Simulation summary

PET-OMAD-S (machine-learned potential) run on Al₄Ga₄PNSb₆ (No. 121) finished: E_f = -0.06 eV/atom
DFT (PBE) run on V₂Nb₄C₃N₃ (No. 12) (remark: doubtful: it includes the strain energy of another functional's geometry) finished: E_f = -0.79 eV/atom
rev-vdW-DF2 run on ReAgLiI₆ (No. 146), atomically thin sheet, layer number N = 1 finished: E_f = -0.48 eV/atom
DFT (PBEsol) run on ZnGaAlO4 (Imma) finished: E_f = -2.28 eV/atom
r2SCAN meta-GGA run on Sr4AlGa3Ge4 (P-6m2) finished: E_f = -0.60 eV/atom
PBE+D3(BJ) run on ε-InSe finished: E_f = -0.49 eV/atom [observed: InSe (R3m): formation enthalpy -118 kJ/mol (at 298 K)]
DFT-LDA run on ordered Si₀.₅Ge₀.₅O₂ (No. 14) (remark: doubtful: it includes the strain energy of another functional's geometry) finished: E_f = -2.56 eV/atom
DFT (PBEsol) run on Hg₃Cd₂ZnTe₆ (No. 1) finished: E_f = -0.27 eV/atom
PET-OMat-S (machine-learned potential) run on ZrHf₂STe₃Se₂ (No. 8) (remark: doubtful: it includes the strain energy of another functional's geometry) finished: E_f = -1.12 eV/atom
PBE+D4 run on ordered InTe₀.₅Se₀.₅ (No. 160), atomically thin sheet, layer number N = 1 finished: E_f = -0.28 eV/atom
PET-OMat-S (machine-learned potential) run on Ta3Ge2Si4 (C222) finished: E_f = -0.37 eV/atom
DFT (PBEsol) run on B1 BiY finished: E_f = -0.96 eV/atom [observed: formation enthalpy -44 kcal/mol (NaCl type)]
optB86b-vdW run on SnCuO₂ (No. 99), atomically thin sheet, layer number N = 1 (remark: doubtful: it includes the strain energy of another functional's geometry) finished: E_f = -0.91 eV/atom
RPBE run on Pt₃Si₂ (No. 63) (remark: doubtful: it includes the strain energy of another functional's geometry) finished: E_f = -0.60 eV/atom
DFT-LDA run on ZnBeGe₂As₂P₂ (No. 5) finished: E_f = -0.18 eV/atom
PW91 run on GaSb (remark: doubtful: it includes the strain energy of another functional's geometry) finished: E_f = -0.16 eV/atom [observed: formation enthalpy -41.8 kJ/mol (298 K)]